Simulation summary

[DFT-PBEsol] Pt2Mo-type Ni2V (Immm), -1.5% biaxial strain in the (010) plane: distance from Ni to its farthest first-shell neighbor = 2.507 Å, strain along the (010) plane normal = 1.986 %
[PBE+D3(BJ)] MoSSe (P-6m2), +2.25% shear strain between [11-20] and [1-100]: hole effective mass (harmonic mean over directions) = 0.790 m_e, strain energy E_s = 2.353 meV atom⁻¹, τ_shear = 1.812 GPa
[DFT-r2SCAN] TlCu4S3 (P4/mmm): volume per atom = 17.5 Å³/atom
[PBE+D3] GaS, sheet, on the lattice of GaSe: theoretical E_g^dir = 1.532 eV
[MACE-MPA-0 (machine-learned potential)] L12 Zn3Nb: lowest zone-centre optic mode frequency (negative when imaginary) = 147.6 1/cm
[MACE-MPA-0 (machine-learned potential)] IrLiCs2C6N6 (Fm-3m), +3.6% biaxial strain in the (001) plane: volume per atom = 20.7 Å³/atom; vs observed: unstrained IrLiCs2C6N6 (Fm-3m): volume = 19.25 Å³/atom (diffraction)
[PBE+SOC] SnIn3Ag3Sb (Pm): density of states within about 0.2 eV of the Fermi energy = 0.376 states/eV per atom
[PET-OMat-S (machine-learned potential)] W2MoCrN4 (Cm): bulk elastic modulus = 341 GPa
[DFT (LDA)] ZrHf3O8 (Pmm2), +1% uniaxial strain along [001]: lattice parameter a = 3.532 Å, unit-cell edge length b = 7.063 Å, unit-cell parameter c = 5.136 Å, ρ = 9.780 g/cm³, average distance from each atom to its closest neighbor = 2.051 Å, minimum distance from Zr to its nearest neighbors = 2.064 Å
[PBE+D3(BJ)] zirconium disulfide (P-3m1): lowest zone-centre optic mode frequency (negative when imaginary) = 159.0 1/cm
[optB88-vdW] VHf3CN3 (Amm2), spins ferromagnetic: net spin moment = 0.12 μB/atom
[DFT-PBE] TiSeN2S (I-4m2): density of states within about 0.2 eV of the Fermi energy = 0.677 states/eV per atom
[DFT-PBEsol] Sn2S3Te (C2): theoretical band-gap energy = 1.19 eV
[DFT-PBE] ZnTe (F-43m), +2% biaxial strain in the (001) plane: theoretical band-gap energy = 0.89 eV; vs observed: unstrained ZnTe (cubic, F-43m): band gap = 2.25 eV (300 K)
[MACE-MPA-0 (machine-learned potential)] orthorhombic nickel germanide (Pnma), -1% biaxial strain in the (010) plane: volume per atom = 13.7 Å³/atom; vs observed: unstrained NiGe (Pnma): volume = 13.40 Å³/atom (diffraction)
[DFT-PBE] ZrHfLaLiO6 (I-4): theoretical E_g^dir = 3.805 eV
[DFT-PBEsol] Fe3C (Pnma), +1.5% biaxial strain in the (100) plane, other dimensions held: net spin moment = 1.36 μB/atom; vs observed: unstrained Fe3C (cementite, Pnma): saturation moment per atom = 1.2 μB (291 K, average per Fe atom at 18 C)
[DFT-PBEsol] ZnCd2S2Se (Imm2), -3.6% uniaxial strain along [010], other dimensions held (remark: doubtful): ε_s = 9.7
[PET-MAD-S 1.6 (machine-learned potential)] HfZrTaN3 (P3m1), at 5 GPa: volume per atom = 11.3 Å³/atom
[SevenNet-l3i5 (machine-learned potential)] Pd3Co5 (Pm): isotropic shear modulus μ (Hill approximation) = 53.22 GPa, Young's modulus (Voigt–Reuss–Hill average) = 146.4 GPa, Hill-averaged Poisson ratio = 0.375, polycrystalline longitudinal sound velocity = 5.185 km s⁻¹, transverse elastic wave velocity in the polycrystal = 2.316 km s⁻¹, θ_D from elastic constants = 332.2 K
[DFT-r2SCAN] zirconium nitride (P6_3/mmc), -0.5% uniaxial strain along [0001] (remark: doubtful): ⟨v_F⟩ = 4.665 10⁵ m/s
[DFT (LDA)] SnGeSe2 (P4/mmm): heat of formation = -0.34 eV/atom
[DFT-PBEsol] NbFePb2O6 (P4/mmm), +0.75% biaxial strain in the (100) plane: net spin moment = 0.35 μB/atom
[Tersoff (force field)] Ge3Si (R-3m), +1% biaxial strain in the (0001) plane: strain energy E_s = 2.588 meV atom⁻¹, mean in-plane stress (negative in compression) = 1.862 GPa
[DFT-r2SCAN] Al2Ga2PAs3 (P-4m2), +1% biaxial strain in the (001) plane: lowest zone-centre optic mode frequency (negative when imaginary) = 77.21 1/cm, one-third of the trace of the high-frequency dielectric tensor = 9.446, n_∞ (orientational average) = 3.073
[PBE+D3] beta-tin Si (I41/amd), +4.5% uniaxial strain along [110]: theoretical band-gap energy = 0.00 eV; vs observed: unstrained Si (phase not stated): band gap = 1.12 eV (indirect, intrinsic)
[revPBE+D3(BJ)] HgSrPBr (Pmm2): transverse elastic wave velocity in the polycrystal = 1.337 km s⁻¹, θ_D from elastic constants = 146.0 K
[DFT-PBE] Mn2SSe (R-3m), +1.5% biaxial strain in the (0001) plane: volume per atom = 18.5 Å³/atom
[DFT (LDA)] GeZr2TiO8 (Pmm2): CBM effective mass = 0.57 m_e
[MACE-MPA-0 (machine-learned potential)] Na2Cs2Sb2O5 (Cm), +1% biaxial strain in the (010) plane: strain energy E_s = 0.516 meV atom⁻¹, mean in-plane stress (negative in compression) = 0.317 GPa
[DFT-r2SCAN] AlInO3 (R3c) (remark: doubtful: it includes the strain energy of another functional's geometry): heat of formation = -2.56 eV/atom
[BKS (force field)] low quartz (silica): energy relative to the P3121 phase = 0.00 meV atom⁻¹